Crystal; Symmetry; System; Functional; Volume [Å³ per atom]; experimental value
rock-salt yttrium monosulfide; -; -; PBE; 21.0; volume = 20.65 Å³/atom (diffraction)
hexagonal silver(I) oxide; P-3m1, no. 164; -; PBEsol; 13.7; Ag2O (Pn-3m): volume = 17.98 Å³/atom (diffraction)
Hg3Zr; Pm-3m, no. 221; -; LDA; 20.2; volume = 20.79 Å³/atom (diffraction)
antiperovskite CdCNi3; -; -; PBE; 11.5; -
Mo2WNb; Fm-3m, no. 225; -; r2SCAN; 16.2; -
AlIn3N4; R-3m, no. 166; -; LAK; 11.8; -
AgCuAl; F-43m; -; PET-OMAD-S (machine-learned potential); 16.5; -
PbSnSr6O2; Fm-3m, no. 225; -; PET-OMAD-S (machine-learned potential); 26.6; -
Ga2Al2P3As; P3m1; -; GFN1-xTB (tight binding); 22.0; -
SiSn; P6_3mc, no. 186; -; PBEsol; 26.9; -
antifluorite potassium telluride; -; +2% biaxial strain in the (001) plane; PBE; 47.8; unstrained K2Te (Fm-3m): volume = 45.15 Å³/atom (diffraction)
Heusler GaNi2Ti; Fm-3m, no. 225; -; PET-OMAD-S (machine-learned potential); 12.3; volume = 12.71 Å³/atom (diffraction)
Sc2GaC2; I4/mmm; -; r2SCAN; 13.7; -
CuAlSe2 (copper aluminum diselenide); R-3m, no. 166; -; r2SCAN; 21.9; CuAlSe2 (I-42d): volume = 21.54 Å³/atom (diffraction)
fcc copper; -; -; r2SCAN; 11.4; volume = 11.83 Å³/atom (diffraction)
rock-salt NaF; Fm-3m; -; PBE; 13.0; volume = 12.44 Å³/atom (303 K, diffraction)
InB2N2P; P3m1, no. 156; -; MACE-MPA-0 (machine-learned potential); 10.9; -
YTi3N4; Pm-3m; -; PBEsol; 10.6; -
MoTa; Pm-3m, no. 221; -; PBE; 16.8; -
zinc-blende cadmium telluride; -; -; Stillinger-Weber (force field); 34.4; volume = 34.01 Å³/atom (diffraction)
zinc-blende tin carbide; F-43m, no. 216; -; PBEsol; 15.9; -
Ag3OI; Pm-3m, no. 221; -; PBEsol; 18.8; -
TiZn3; Fm-3m; -; PET-OMat-S (machine-learned potential); 15.0; TiZn3 (Pm-3m): volume = 15.20 Å³/atom (diffraction)
In2AlN2P; I-4m2, no. 119; -; revTPSS; 16.3; -